[SevenNet-l3i5 (machine-learned potential)] GaInYN₃ in I4mm, #107: mean atomic volume = 12.9 Å^3/atom
[DFT (PBE)] MgCo7O8 in P3m1 (remark: not the ground state): lattice constant a = 3.238 Å, unit cell dimension c = 20.86 Å, ρ_calc = 4.951 g/cm3, mean distance to the closest neighbouring atom = 1.967 Å, shortest center-to-vertex distance in the Co coordination polyhedron = 1.959 Å, d_max from Co to its first coordination shell = 2.000 Å
[DFT (PBE)] Al₃Ni₂Co in P4/mmm, #123, strained +2.25% in shear between [100] and [001]: N(E) within ~0.2 eV of EF = 0.475 states/eV per atom, energy relative to the unstrained structure = 2.532 meV per atom, shearing stress = 3.003 GPa
[r²SCAN+D3(BJ)] CdSnO2 in P4mm, at 2 GPa: lattice constant a = 3.861 Å, unit cell dimension c = 4.258 Å, ρ_calc = 6.882 g/cm3, mean distance to the closest neighbouring atom = 2.175 Å, shortest center-to-vertex distance in the Sn coordination polyhedron = 2.155 Å, d_max from Sn to its first coordination shell = 2.155 Å
[DFT (LDA)] Y2Sc3AlN6 in P3m1: computed bandgap = 0.00 eV
[hybrid DFT (HSE06)] Al₂NP in P3m1, #156: computed bandgap = 0.18 eV
[PET-OMat-S (machine-learned potential)] Zn₂SSe in P3m1, #156, -4.5% biaxial strain in (0001), no Poisson relaxation: energy relative to the unstrained structure = 45.84 meV per atom, direction-averaged in-plane stress σip (positive for tension) = -8.194 GPa
[DFT (r2SCAN)] TeMoO₆ in P4mm, #99, in the WMoO₆ lattice: softest optical mode frequency at q = 0 (negative if unstable) = -121.1 1/cm
[DFT (PBEsol)] Ni₆FeMn in P4/mmm, #123, under biaxial strain of -3% in the (001) plane: N(E) within ~0.2 eV of EF = 0.781 states/eV per atom, degree of spin polarisation around EF = -31.65 %, largest on-site spin moment = 3.127 μB, energy relative to the unstrained structure = 19.38 meV per atom, direction-averaged in-plane stress σip (positive for tension) = -10.31 GPa
[PBE+D3(BJ)] Mg2ZnCl6 in C2/m, +1% biaxial strain in the (100) plane: softest optical mode frequency at q = 0 (negative if unstable) = 77.62 1/cm, one-third of the trace of the high-frequency dielectric tensor = 3.067, static refractive index n(0) averaged over directions = 1.751
[DFT (PBE)] NbMoN2 in P63/mmc, +1.6% uniaxial strain along [0001]: N(E) within ~0.2 eV of EF = 0.349 states/eV per atom, energy relative to the unstrained structure = 4.976 meV per atom, applied uniaxial stress (σ > 0 for tension) = 9.700 GPa
[HSE06@PBE] cubic BZO: computed minimum direct band gap = 5.247 eV [experiment: smallest direct gap 4.86 eV (cubic perovskite, UV-visible transmittance)]
[DFT (PBEsol)] rutile vanadium dioxide: N(E) within ~0.2 eV of EF = 0.780 states/eV per atom
[PET-OMat-S (machine-learned potential)] MgFeF4 in Cmmm, -1.5% uniaxial strain along [001]: softest optical mode frequency at q = 0 (negative if unstable) = 50.43 1/cm
[DFT (PBEsol)] WC-type tantalum mononitride, +1% biaxial strain in (0001), no Poisson relaxation (remark: without LO-TO splitting): highest optical phonon frequency at Γ = 536 1/cm
[DFT (PBE)] As₈Se₉ in R3̄m, #166: computed bandgap = 0.00 eV
[MACE-MPA-0 (machine-learned potential)] Zr₂HfSiO₈ in Pm, #6: softest optical mode frequency at q = 0 (negative if unstable) = -255.5 1/cm
[DFT (LDA)] Ti₅SiN₈ in R3̄m, #166, 10 GPa: computed minimum direct band gap = 0.477 eV
[PET-OMat-S (machine-learned potential)] Ni2AuGe in Fm-3m, at 3 GPa: mean atomic volume = 13.3 Å^3/atom
[DFT (PBE)] Ga₅MgP₄ in R3m, #160: N(E) within ~0.2 eV of EF = 0.273 states/eV per atom
[DFT (PBEsol)] VCdO₂Se in P4/mmm, #123: mean atomic volume = 14.5 Å^3/atom
[DFT (PBEsol)] Cd3TeO6 in P21/c, +3% biaxial strain in the (010) plane: d_max from O to its first coordination shell = 1.977 Å, strain perpendicular to the (010) plane = -2.646 %
[DFT (r2SCAN)] Hf2ZrWN4 in Cmmm: N(E) within ~0.2 eV of EF = 0.310 states/eV per atom
[vdW-DF-cx] SnMg₂SiN₄ in I4̄, #82, under biaxial strain of -1% in the (001) plane: hole eff. mass (directional harmonic avg.) = 1.116 m₀